DFT results

## Fe7Al2 (space group No. 164)
HSE06 results
cell volume per atom: 12.7 Å³/atom

## IrPt4 (space group I4/m), +2% uniaxial strain along [110]
SCAN results
cell volume per atom: 14.6 Å³/atom

## TiTaWCu (space group No. 216)
r2SCAN results
cell volume per atom: 15.6 Å³/atom

## MgLa2GaN (space group No. 123)
AM05 results
cell volume per atom: 22.4 Å³/atom

## KNaGe2H6 (space group No. 6)
PBEsol results
cell volume per atom: 14.5 Å³/atom

## Al6P2AsSb3 (space group P3m1), -3% biaxial strain in the (11-20) plane
PBEsol results
cell volume per atom: 24.1 Å³/atom

## MgZnO2 (space group P4/nmm), at 1.5 GPa
PET-OMAD-S (machine-learned potential) results
cell volume per atom: 9.5 Å³/atom

## Cu2SnCl6 (space group No. 146), -1.5% (0001) biaxial strain
r2SCAN+D3(BJ)-ATM+SOC results
cell volume per atom: 22.6 Å³/atom

## Nb4TaMo (space group No. 164)
r2SCAN results
cell volume per atom: 17.5 Å³/atom

## NbAg4 (space group No. 87), -2% (001) biaxial strain
PET-OMAD-S (machine-learned potential) results
cell volume per atom: 16.5 Å³/atom

## CoFe3Cu (space group No. 10)
PET-OMat-S (machine-learned potential) results
cell volume per atom: 11.6 Å³/atom

## Y2AgGe (space group No. 38)
MACE-MPA-0 (machine-learned potential) results
cell volume per atom: 24.4 Å³/atom

## Cu2AlBSe4 (space group No. 82), uniaxially strained by +1.5% along [001]
r2SCAN results
cell volume per atom: 19.3 Å³/atom

## CsMg4Sb3 (space group No. 123)
rSCAN results
cell volume per atom: 32.4 Å³/atom

## Ag2MnSbS4 (space group No. 121)
MACE-MPA-0 (machine-learned potential) results
cell volume per atom: 24.4 Å³/atom

## Fe2Sb2O7 (space group No. 12)
r2SCAN results
remark: not the ground state
cell volume per atom: 14.0 Å³/atom

## SnZr3SSe7 (space group No. 156)
LDA results
cell volume per atom: 23.3 Å³/atom

## Sr8PtAu (space group No. 12)
PBEsol results
cell volume per atom: 44.8 Å³/atom

## K2NaTaO8 (space group I-42m)
optB88-vdW+U results
cell volume per atom: 14.0 Å³/atom

## Ti5TaSb2 (space group No. 115)
PET-OMat-S (machine-learned potential) results
cell volume per atom: 17.9 Å³/atom

## Ba2Ir2CoRhB4 (space group C222)
r2SCAN+rVV10 results
cell volume per atom: 16.8 Å³/atom

## Y3Ir2Zn (space group P4/mmm)
PBEsol results
cell volume per atom: 20.2 Å³/atom

## SnZrF6 (space group R-3)
r2SCAN results
cell volume per atom: 21.5 Å³/atom
experiment: SnZrF6 (P2/c): volume 13.83 Å³/atom (295 K, diffraction)

## HfTaSi2C4 (space group No. 156)
r2SCAN results
cell volume per atom: 12.7 Å³/atom

## YCr2Ga2C (space group No. 123)
r2SCAN results
cell volume per atom: 14.8 Å³/atom

## CdHg2Zn2Se5 (space group No. 119), -2% (001) biaxial strain
vdW-DF-cx results
cell volume per atom: 25.9 Å³/atom

## YTiRu2 (space group No. 123)
PBEsol results
cell volume per atom: 16.4 Å³/atom

## LaEu3Fe4C4 (space group No. 107)
r2SCAN results
cell volume per atom: 16.3 Å³/atom

## LaYO3 (space group No. 156), 3/3 superlattice
PBEsol results
cell volume per atom: 14.6 Å³/atom

## Ag3NbSe2Te2 (space group No. 35)
r2SCAN results
cell volume per atom: 31.3 Å³/atom

## InGa3P4 (space group Pm), at 1.5 GPa
r2SCAN+D3(BJ)-ATM results
cell volume per atom: 21.0 Å³/atom

## ilmenite-type MgGeO3 (space group R-3), -1.5% biaxial strain in the (10-10) plane
MACE-MPA-0+D3(BJ) (machine-learned potential) results
cell volume per atom: 9.7 Å³/atom
experiment: unstrained MgGeO3 (R-3): volume 9.67 Å³/atom (diffraction)